DFT results

compound  symmetry  system  method  remark  result  experiment
cubic perovskite TlNiF₃  #221  -  HSE06  -  energy of formation -2.20 eV/atom  -
orthorhombic PbO  #36  at the lattice parameters of SnO  rVV10  -  mean distance to the nearest neighbour 2.302 Å; mean distance from the Pb site to its 4 nearest neighbours 2.379 Å  -
trigonal SnCd₃STe₃  #156  (112̄0) biaxial strain, ε = +1.6%  HSE06  -  theoretical band gap 0.45 eV  -
InGaPAs  Pmn21  -  r2SCAN  without LO-TO splitting  top optical phonon 353 cm-1  -
orthorhombic Sn₃GeTe₄  #47  -  PET-OMat-S (machine-learned potential)  -  energy relative to the P2/c order 5.364 meV/atom  -
epsilon-W₂C  -  +1.6% strain applied along the [0001] axis  TPSS  -  density of states within about 0.2 eV of the Fermi level 0.597 states/eV per atom  -
CdI2-type SiS₂  -  at 8 GPa  rev-vdW-DF2  -  hole mass (harmonic mean over directions) 0.458 m_e  -
monoclinic Sr₃Mg₂P₄  #12  at the lattice parameters of Sr₃Mg₂As₄  PBEsol  -  theoretical band gap 0.00 eV  -
tetragonal Be₄MgTe₅  #119  -  HSE06  doubtful: it includes the strain energy of another functional's geometry  energy of formation -0.56 eV/atom  -
Sr2AlTaO6  P4/mmm  started as P4/mmm (form 1)  PBEsol  -  volume 11.9 Å³/atom  -
orthorhombic Zr₂Te  #63  (010) biaxial strain, ε = +3%  HSEsol+SOC  -  theoretical band gap 0.00 eV  -
rutile-type SiO₂  -  -  CHGNet 0.3.0 (machine-learned potential)  -  energy relative to the P3121 structure 197.4 meV/atom  -
rhombohedral CsRhS₂  #160  -  BEEF-vdW  -  elastic constant C33 98.07 GPa; elastic constant C44 26.69 GPa; Poisson's ratio (Hill average) 0.264; longitudinal speed of sound in a polycrystal 4.382 km/s; transverse speed of sound in a polycrystal 2.480 km/s; elastic Debye temperature 287.5 K  -
rhombohedral Mg₂BO₃F  #167  -  B3LYP  -  volume 15.9 Å³/atom  Mg2BO3F (Pnma): volume = 9.69 Å³/atom (diffraction)
La2Sc3GaN6  Pm  on the lattice of Y2Sc3GaN6  GW (G0W0 from r²SCAN)  -  theoretical band gap 0.39 eV  -
inverse trirutile WV₂O₆  -  -1.5% strain applied along the [100] axis  PBEsol  -  density of states within about 0.4 eV of the Fermi level 0.562 states/eV per atom; spin polarisation near the Fermi level 47.07 %; largest spin moment on one atom 1.284 μB; energy relative to the unstrained cell 1.032 meV/atom; uniaxial stress, positive in tension -2.117 GPa  unstrained WV2O6 (P42/mnm): ordered moment = 0.9 μB (for V, neutron powder diffraction)